DFT results

Q: What does DFT-HSE06 give for Sc3AlN2 [P6_3/mmc]?
A: The theoretical band gap is 0.00 eV.

Task: estimate the DFT-r2SCAN result for Sc2Rh5B2As [P4/mbm].
Answer: permittivity at 633 nm (ε1) 7.3 and permittivity at 633 nm (ε2) 21

Task: estimate the r²SCAN shifted to the HSE06 gap result for EuGa2As2O7 [R32].
Answer: theoretical onset above band gap 0.01 eV, onset of direct absorption at 10 per μm 5.14 eV, direct absorption at 589 nm 0.00 per μm and efficiency of an ideal solar cell 0.5 μm thick by direct absorption 8.2 %

Q: What does r²SCAN+U give for CsBa2CoO4 [Cmcm]?
A: The theoretical least direct gap is 1.62 eV.

Q: What does DFT-r2SCAN give for BaPt6B2 [P6/mmm] (remark: metallic, and in good metals electrons carry most of the heat)?
A: The bulk over shear modulus is 3.70, the longitudinal sound speed is 3.95 km/s, the transverse sound speed is 1.76 km/s, the mean sound speed is 1.99 km/s, the Debye temperature is 229 K and the minimum lattice thermal conductivity is 0.62 W/(m K).

Task: estimate the DFT-r2SCAN result for YbAu3Ga7 [R-3c].
Answer: volume 18.3 Å³ per atom
Measurements on YbAu3Ga7 (R-3c) find a volume of 18.17 Å³/atom (diffraction).

Q: What does DFT-r2SCAN give for LaAu2Zn2 [I4/mmm]?
A: The states at Fermi level with spin-orbit coupling is 0.57 per eV per atom.

Q: What does DFT-r2SCAN give for NbMoSi4 [P2]?
A: The bulk modulus is 201 GPa.

Task: estimate the DFT-HSE06 result for CaPd2GeSi [P4/nmm].
Answer: theoretical band gap 0.00 eV

Task: estimate the DFT-r2SCAN result for MgMoN2 [P63/mmc].
Answer: distance to the next valence band 0.70 eV

Q: What does r²SCAN+rVV10 give for C14H22Cl4N2NiO10 [P-1]?
A: The magnetic moment is 0.04 μB per atom.

Q: What does DFT-r2SCAN give for CuVO3 [Cm]?
A: The bulk over shear modulus is 1.52, the longitudinal sound speed is 3.07 km/s, the transverse sound speed is 1.82 km/s, the mean sound speed is 2.02 km/s, the Debye temperature is 246 K and the minimum lattice thermal conductivity is 0.63 W/(m K).